DFT results

formula  space group  case  functional  remark  result  lab value
MnFe8Pd2Ni  Pmm2  -  DFT-r2SCAN  doubtful: it includes the strain energy of another functional's geometry  formation energy from the elements 0.1 eV/atom  -
Hf₃Ti₃GeSi₂  P6̄2m, no. 189  -  DFT-PBEsol  -  bulk modulus 151 GPa  -
Ba₆As₃P  Cm, no. 8  -  DFT-r2SCAN  -  harmonic mean of the directional hole effective masses 0.385 m₀  -
NbV₇C₈  P3m1, no. 156  -  DFT-PBEsol  -  reflectivity at 589 nm 40.88 %; refractive index at 589 nm 3.055; k at 589 nm 2.056; refractive index at 193 nm 2.118; k at 193 nm 2.799  -
Na₂AgCuTe₂  P6̄m2, no. 187  -  DFT-PBEsol  -  average volume per atom 25 Å³ per atom  -
BaMgPH  P4/nmm, no. 129  at the lattice parameters of BaMgAsH  WC  -  calculated minimum direct energy gap 1.602 eV  -
CaTiIrAl  P-42m  -  DFT-PBEsol  -  average volume per atom 17 Å³ per atom  -
Hf₂Se₅S  Pm, no. 6  at the lattice parameters of Ti₂Se₅S  HSE06+D3(BJ)  -  calculated bandgap energy 0.0 eV  -
Ta₅Au₇  C2/m, no. 12  -  MACE-MPA-0 (machine-learned potential)  -  bulk modulus 195 GPa  -
A15 Mo3Si  Pm-3n  -4.5% uniaxial strain along [001]  DFT-HSE06  -  calculated bandgap energy 0.0 eV  unstrained Mo3Si (Pm-3n): band gap = 0 eV (a metal, no gap)
HfZrAl₄  F4̄3m, no. 216  -  DFT-PBEsol  -  average volume per atom 17 Å³ per atom  -
Ag2Cu3  R-3m  on the lattice of Rh2Cu3  DFT-PBEsol  -  C33 348.4 GPa; C44 52.56 GPa; Poisson's ratio from the Hill-averaged bulk and shear moduli 0.376; longitudinal sound speed in the polycrystalline material 5.357 km/s; transverse elastic wave velocity in the polycrystal 2.385 km/s; θ_D^el 346.1 K  -
Mg₃HfCo₈  P3m1, no. 156  -  MS-B86bl  -  calculated bandgap energy 0.0 eV  -
CrHgO2  R-3m  -  PET-OMat-S (machine-learned potential)  without LO-TO splitting  highest optical phonon frequency at Γ 506 1/cm  -
Zr₂NiGa₃  R3̄m, no. 166  -  DFT-PBEsol  -  formation energy from the elements -0.6 eV/atom  -
chalcopyrite MgSiP2  I-42d  -0.5% uniaxial strain along [100]  DFT-r2SCAN  -  harmonic mean of the directional hole effective masses 0.371 m₀; median photon energy hν for optical transitions 5.021 eV; E_strain 0.133 meV atom⁻¹; longitudinal stress in uniaxial tension (+) or compression (−) -0.400 GPa  -
MoAl₂  I4/mmm, no. 139  -  DFT (LDA)  doubtful: the cell is unstable against strain in DFT  C11 123.4 GPa; C12 219.3 GPa; C13 119.4 GPa; C33 225.4 GPa; C44 85.49 GPa  -
Nb2MoIr3Co6  Pmmm  -2.4% biaxial strain in the (001) plane  DFT-PBEsol  -  near-Fermi-level density of states (DOS, window half-width ≈ 0.4 eV) 0.826 states/eV per atom; largest on-site spin moment 0.000 μ_B; E_strain 22.97 meV atom⁻¹; ⟨σ_∥⟩ (tension positive) -12.65 GPa  -
NbS  P-6m2  +2% biaxial strain in the (10-10) plane, other dimensions held  DFT-r2SCAN  -  calculated bandgap energy 0.0 eV  -
AlCo₃  Pm3̄m, no. 221  biaxially strained by +3% in the (001) plane  DFT (LDA)  -  orbital magnetic moment of the most magnetic element 0.090 μ_B  -
C₂₀H₁₆Br₂  P1̄, no. 2  biaxially strained by -1.5% in the (001) plane  rVV10  -  m_e* 1.45 m₀  -
c-titanium disulfide  -  biaxially strained by -1% in the (110) plane  DFT-r2SCAN  -  crystal density 3.197 g/cm3; avg. NN distance r_NN 2.419 Å; minimum first-shell distance around Ti 2.418 Å; longest Ti–X distance (X = first-shell neighbor) 2.428 Å; lattice strain Δd/d_0 of the (110) planes 0.597 %  unstrained TiS2 (hexagonal, P-3m1): density = 3.22 g/cm³
MgCdTe₂  P3̄m1, no. 164  -  DFT-HSE06  doubtful  calculated bandgap energy 0.3 eV  -
Pt₂Cu₃  R3̄m, no. 166  -  PET-OMat-S (machine-learned potential)  -  average volume per atom 14 Å³ per atom  -
FeI₄  I4̄2m, no. 121  -  rVV10  -  near-Fermi-level density of states (DOS, window half-width ≈ 0.2 eV) 0.732 states/eV per atom; spin polarization P close to the Fermi level 93.10 %; largest on-site spin moment 3.230 μ_B  -
Ru₂FeAl  Fm3̄m, no. 225  ↑↑↓↓ spin order  DFT-r2SCAN  -  largest on-site spin moment 3.067 μ_B  -
TaCu  Cmme, no. 67  at the lattice parameters of TaAu  OFR2  -  near-Fermi-level density of states (DOS, window half-width ≈ 0.2 eV) 0.835 states/eV per atom; Fermi velocity averaged over the Fermi surface 4.163 10⁵ m/s  -
La₃CuPbSe₇  P6₃, no. 173  -  DFT-HSE06  -  calculated bandgap energy 1.2 eV  -
Ti₂BiSb₃  Fmm2, no. 42  biaxially strained by -0.5% in the (001) plane  DFT-HSE06  -  near-Fermi-level density of states (DOS, window half-width ≈ 0.2 eV) 0.206 states/eV per atom  -
HfCuSi₂  P4/nmm, no. 129  -  HISS  doubtful: the k-mesh, or the interpolation on it, may be too coarse  near-Fermi-level density of states (DOS, window half-width ≈ 0.2 eV) 0.286 states/eV per atom  -
Mn₃AuN  P4̄m2, no. 115  biaxially strained by +1.5% in the (110) plane  DFT-r2SCAN  -  reflectivity at 589 nm 47.16 %; refractive index at 589 nm 2.547; k at 589 nm 2.589; refractive index at 193 nm 1.670; k at 193 nm 1.871  -
Ti₃TaMn₄  Pmmm, no. 47  -  DFT-r2SCAN  -  unit-cell parameter a 2.988 Å; lattice parameter b 4.235 Å; lattice parameter c 8.405 Å; crystal density 8.498 g/cm3; avg. NN distance r_NN 2.566 Å  -